SrPdCuP2 in I-4m2 | r2SCAN | volume 17.1 Å³/atom
UPu$_4$S$_{10}$ (uranium plutonium sulfide) in No. 87 | r2SCAN | volume 22.6 Å³/atom
Fe2TiO4 in C2/c | r²SCAN+U | volume 11.2 Å³/atom [measured: Fe2TiO4 (Fd-3m): volume = 11.14 Å³/atom (diffraction)]
Ca$_3$TaNb$_3$N$_8$ (calcium tantalum niobium nitride) in No. 166 | r2SCAN | volume 12.7 Å³/atom
Nb-Fe-Ir compound Nb$_{14}$FeIr in No. 123 | r2SCAN | volume 17.2 Å³/atom
CsRb$_2$Ag$_3$Sb$_2$ (cesium rubidium silver antimonide) in No. 166 | r²SCAN+rVV10 | volume 33.6 Å³/atom
Sr-Ir-Pd-Sn compound SrIrPdSn$_2$ in No. 129 | r2SCAN | volume 22.9 Å³/atom
C$_6$H$_8$N$_2$O$_2$S in No. 2 | r²SCAN+rVV10 | volume 9.5 Å³/atom [measured: volume = 10.24 Å³/atom (295 K, diffraction)]
Ta-Pd-Pt compound Ta$_2$Pd$_3$Pt$_2$ in No. 12 | r2SCAN | volume 15.5 Å³/atom
AgAuTe2Se2 in P2/c | r²SCAN+rVV10 | volume 25.8 Å³/atom
BaGaWO$_5$ (barium gallium tungsten oxide) in No. 15 | r²SCAN+U | volume 14.4 Å³/atom
ScHfN (scandium hafnium nitride) in No. 156 | r2SCAN | volume 15.7 Å³/atom
C$_{16}$H$_{20}$Mo$_6$N$_6$O$_{22}$Zn in No. 2 | r²SCAN+rVV10 | volume 10.3 Å³/atom
ZnCoO$_3$ (zinc cobalt oxide) in No. 2 | r²SCAN+U | volume 9.4 Å³/atom
CuSc2B4O10 in P21/c | r²SCAN+U | volume 8.4 Å³/atom
CsFeZrSe$_3$ (cesium iron zirconium selenide) in No. 11 | r²SCAN+rVV10 | volume 27.4 Å³/atom
Mg8NiPt2 in C2/m | r2SCAN | volume 18.1 Å³/atom
BiInTe$_3$ (bismuth indium telluride) in No. 11 | r²SCAN+rVV10 | volume 39.0 Å³/atom
FrCuCm$_2$S$_4$ in No. 63 | r²SCAN+rVV10 | volume 25.4 Å³/atom
Mg1 Na2 Pu1 Te4 in P2/m | r²SCAN+rVV10 | volume 30.2 Å³/atom
Y-Au-Zn-Ga compound Y$_2$Au$_4$ZnGa$_3$ in No. 115 | r2SCAN | volume 19.5 Å³/atom
Ba-Pd-In compound Ba$_3$Pd$_4$In$_4$ in No. 217 | r2SCAN | volume 27.0 Å³/atom
Er$_3$Fe$_4$Ge$_4$ (erbium iron germanide) in No. 71 | r2SCAN | volume 17.3 Å³/atom
SrNiPN in No. 129 | r2SCAN | volume 14.9 Å³/atom
Ni$_2$Pd$_4$P$_3$ (nickel palladium phosphide) in No. 38 | r2SCAN | volume 13.2 Å³/atom
CaAg$_2$MnBr$_6$ (calcium silver manganese bromide) in No. 148 | r²SCAN+U+rVV10 | volume 27.5 Å³/atom
HgPd4F12 in I4/mmm | r2SCAN | volume 15.2 Å³/atom
Ti-Nb-In compound TiNb$_3$In in No. 12 | r2SCAN | volume 18.5 Å³/atom
Pt-Cu-Ga compound Pt$_4$Cu$_3$Ga in No. 123 | r2SCAN | volume 13.6 Å³/atom
Mn-Cu-Zn compound MnCu$_6$Zn$_5$ in No. 71 | r2SCAN | volume 12.6 Å³/atom
C$_6$H$_8$NNaO$_5$ in No. 46 | r²SCAN+rVV10 | volume 10.0 Å³/atom [measured: volume = 10.38 Å³/atom (293 K, diffraction)]
FeAt3O9 in P63 | r2SCAN | volume 14.1 Å³/atom